First-principles data

According to LDA, Cs2Sn2PSb (P3m1) (remark: without LO-TO splitting) has a highest zone-center phonon frequency of 264 cm-1.
According to HSE06, Ca1 Y1 Zn4 (Immm, no. 71) has a volume of 21 Å³/atom.
According to PBEsol, Ca1 F2 (P4<sub>2</sub>/mnm, no. 136) has a volume of 16 Å³/atom. Experiment gives Ca1 F2 (Fm-3m) a volume of 13.59 Å³/atom (diffraction).
At the N12 level, C2 Ti3 V1 (R-3m, no. 166) shows a density of states within about 0.4 eV of the Fermi level of 0.699 states/eV per atom.
At the TASK level, zinc-blende BeS (P = 4.5 GPa) shows a theoretical smallest direct gap of 7.004 eV.
According to PBEsol+DMFT, MoFeIr2 (I-4m2) has a largest lasting moment of a d shell in the paramagnet of 0.607 μB, a largest instantaneous moment of a d shell of 1.960 μB and a mass enhancement of the quasiparticles of 1.369.
According to BEEF-vdW, Cr1 Ru1 (Pm-3m, no. 221) has a volume of 13 Å³/atom.
At the HSE06 level, Cu2 Hf1 La1 (P4/mmm, no. 123) shows a bulk modulus of 79 GPa.
At the PBEsol level, Hg2Zn4S3Te3 (P3m1) shows a volume of 25 Å³/atom.
At the HSE06 level, Ba1 In2 Mg2 Sc1 (P-3m1, no. 164) shows a formation energy of -0.3 eV/atom.
At the r2SCAN level, Au4 Ti1 (I4/m, no. 87) (uniaxial [100] strain of +0.75%) shows a theoretical band gap of 0.0 eV.
According to rVV10, 3R graphite (C) (uniaxial [11-20] strain of -2%) (remark: doubtful: so small a gap may close between the k-points) has a theoretical band gap of 0.0 eV. Experiment gives unstrained C (diamond, Fd-3m) a band gap of 5.5 eV (bulk).